DFT results

When TaWCo6 [Pmm2] is calculated with PBEsol, the lattice constant a is 4.055 Å, the lattice parameter b is 5.082 Å, the unit-cell parameter c is 4.439 Å, the calculated density is 13.04 g/cm3, the ⟨dNN⟩ is 2.478 Å and the min. W–1NN distance is 2.517 Å.
When FePt2Ga [I4/mmm] (-1% uniaxial strain along [001]) is calculated with PBEsol, the lattice constant a is 3.914 Å, the unit-cell parameter c is 7.253 Å, the calculated density is 15.41 g/cm3, the ⟨dNN⟩ is 2.668 Å, the min. Pt–1NN distance is 2.668 Å and the maximum distance from Pt to its first-shell neighbors is 2.768 Å.
When CaIn5O8 [F-43m] (under an applied pressure of 10 GPa) is calculated with r²SCAN, the lattice constant a is 9.104 Å, the calculated density is 6.532 g/cm3, the ⟨dNN⟩ is 2.148 Å, the min. O–1NN distance is 2.133 Å, the maximum distance from O to its first-shell neighbors is 2.196 Å and the volumetric change is -6.079 %.
As measured, CsLaCdTe3 (Cmcm) has a = 4.639, b = 16.702, c = 12.168 Å (293 K, diffraction, on the paper's own axes) and a density of 5.404 g/cm³ (orthorhombic, calculated from X-ray cell). When CsLaCdTe3 [Cmcm] is calculated with HSE06, the lattice constant a is 4.689 Å, the lattice parameter b is 17.22 Å, the unit-cell parameter c is 12.27 Å, the calculated density is 5.143 g/cm3, the ⟨dNN⟩ is 3.086 Å and the min. Cd–1NN distance is 2.812 Å.
When CoNi2Sb8 [P-1] is calculated with PBEsol, the lattice constant a is 5.290 Å, the lattice parameter b is 6.371 Å, the unit-cell parameter c is 7.614 Å, the calculated density is 7.993 g/cm3 and the ⟨dNN⟩ is 2.550 Å.
We ran PBEsol on CsScO2 [R-3m] and found that its lattice constant a is 3.304 Å, its unit-cell parameter c is 19.91 Å, its calculated density is 5.556 g/cm3 and its ⟨dNN⟩ is 2.373 Å.
We ran r²SCAN on Mg2Y2Rh4SnSi3 [P1] and found that its lattice constant a is 4.234 Å, its lattice parameter b is 7.381 Å, its unit-cell parameter c is 7.965 Å, its calculated density is 6.614 g/cm3 and its ⟨dNN⟩ is 2.565 Å.
When Y3Co2Sn3 [C2/m] (-1.5% biaxial strain in the (001) plane) is calculated with r²SCAN, the lattice constant a is 16.23 Å, the lattice parameter b is 4.289 Å, the unit-cell parameter c is 5.095 Å, the calculated density is 7.038 g/cm3, the ⟨dNN⟩ is 2.713 Å and the min. Sn–1NN distance is 2.483 Å.
When C6H6N2OS2 [P21] is calculated with r2SCAN+D3(BJ), the lattice constant a is 9.023 Å, the unit-cell parameter c is 10.03 Å, the calculated density is 1.623 g/cm3, the ⟨dNN⟩ is 1.213 Å, the lattice parameter β (conventional cell) is 116.2 ° and the min. H–1NN distance is 1.012 Å.
When Mo4Co2CuNi [Pmm2] is calculated with r²SCAN, the lattice constant a is 2.621 Å, the lattice parameter b is 4.253 Å, the unit-cell parameter c is 18.52 Å, the calculated density is 10.04 g/cm3 and the ⟨dNN⟩ is 2.584 Å.
When TiSiGe [Amm2] (-0.75% biaxial strain in the (010) plane) is calculated with r²SCAN, the lattice constant a is 3.587 Å, the lattice parameter b is 3.606 Å, the unit-cell parameter c is 13.89 Å, the calculated density is 5.495 g/cm3, the ⟨dNN⟩ is 2.536 Å and the min. Ge–1NN distance is 2.448 Å.
In the lab, Nb5Si3 (α, tetragonal, I4/mcm) at ambient pressure shows a density of 7.09 g/cm³ (from X-rays). In the lab, Nb5Si3 (β (T1), I4/mcm) at ambient pressure shows a = 10.08, c = 5.077 Å. When Nb5Si3 [I4/mcm] (at 8 GPa) is calculated with r²SCAN, the lattice constant a is 6.510 Å, the unit-cell parameter c is 11.73 Å, the calculated density is 7.335 g/cm3, the ⟨dNN⟩ is 2.537 Å, the min. Nb–1NN distance is 2.558 Å and the maximum distance from Nb to its first-shell neighbors is 3.206 Å.
Experimentally, KCrS2O8 (P-3) has a = 4.746, c = 7.971 Å (1.4 K, neutron powder diffraction). We ran PBEsol on KCrS2O8 [P-3] and found that its lattice constant a is 4.765 Å, its unit-cell parameter c is 8.053 Å, its calculated density is 2.970 g/cm3 and its ⟨dNN⟩ is 1.637 Å.
We ran r²SCAN on Cu2ZnGaTe4 [I-4] (uniaxial [100] strain of +0.5%) and found that its lattice constant a is 6.007 Å, its unit-cell parameter c is 11.97 Å, its calculated density is 5.941 g/cm3, its ⟨dNN⟩ is 2.575 Å, its min. Zn–1NN distance is 2.636 Å and its maximum distance from Zn to its first-shell neighbors is 2.637 Å.
When In4Te3 (Pnnm) is measured, a = 12.749 Å (single crystal, single-crystal X-ray diffraction, on the paper's own axes). When In4Te3 (tetraindium tritelluride) [Pnnm] (-3% equibiaxial strain in (100)) is calculated with r²SCAN, the lattice constant a is 13.21 Å, the lattice parameter b is 15.52 Å, the unit-cell parameter c is 4.337 Å, the calculated density is 6.291 g/cm3, the ⟨dNN⟩ is 2.879 Å and the min. In–1NN distance is 2.779 Å.
When CoNi [P-3m1] is calculated with r²SCAN, the lattice constant a is 2.465 Å, the unit-cell parameter c is 8.050 Å, the calculated density is 9.223 g/cm3 and the ⟨dNN⟩ is 2.445 Å.
We ran r²SCAN on Ta3Nb4C2N5 [R3m] (under an applied pressure of 8 GPa) and found that its lattice constant a is 3.115 Å, its unit-cell parameter c is 53.28 Å, its calculated density is 11.22 g/cm3, its ⟨dNN⟩ is 2.172 Å, its min. Nb–1NN distance is 2.162 Å and its maximum distance from Nb to its first-shell neighbors is 2.309 Å.
When Hf3ScGe4Sb4 [Fmm2] is calculated with r²SCAN, the lattice constant a is 7.596 Å, the lattice parameter b is 7.599 Å, the unit-cell parameter c is 17.31 Å, the calculated density is 9.026 g/cm3 and the ⟨dNN⟩ is 2.830 Å.
When KTl3I4 [Cmmm] is calculated with PBEsol, the lattice constant a is 9.797 Å, the lattice parameter b is 13.84 Å, the unit-cell parameter c is 4.888 Å, the calculated density is 5.812 g/cm3 and the ⟨dNN⟩ is 3.455 Å.
When NbCo4Al3 [I4/mmm] (+2% biaxial strain in the (001) plane) is calculated with r²SCAN, the lattice constant a is 4.184 Å, the unit-cell parameter c is 11.43 Å, the calculated density is 6.800 g/cm3, the ⟨dNN⟩ is 2.513 Å, the min. Nb–1NN distance is 2.547 Å and the maximum distance from Nb to its first-shell neighbors is 2.547 Å.
We ran rVV10 on C4Te6 [P21/c] (at 4 GPa) and found that its lattice constant a is 6.218 Å, its lattice parameter b is 7.285 Å, its unit-cell parameter c is 10.95 Å, its calculated density is 5.726 g/cm3, its ⟨dNN⟩ is 1.925 Å and its min. Te–1NN distance is 2.056 Å.
We ran r²SCAN on Sc2Co3Ga [R-3m] and found that its lattice constant a is 5.014 Å, its unit-cell parameter c is 11.48 Å, its calculated density is 6.708 g/cm3 and its ⟨dNN⟩ is 2.529 Å.
When Sn3As4 [P-43m] (under an applied pressure of 2 GPa) is calculated with r²SCAN, the lattice constant a is 5.735 Å, the calculated density is 5.773 g/cm3, the ⟨dNN⟩ is 2.630 Å, the min. Sn–1NN distance is 2.630 Å, the maximum distance from Sn to its first-shell neighbors is 2.630 Å and the volumetric change is -4.186 %.
When Cd3Zn3SeTe5 [P3m1] is calculated with r²SCAN, the lattice constant a is 4.412 Å, the unit-cell parameter c is 21.96 Å, the calculated density is 5.609 g/cm3 and the ⟨dNN⟩ is 2.677 Å.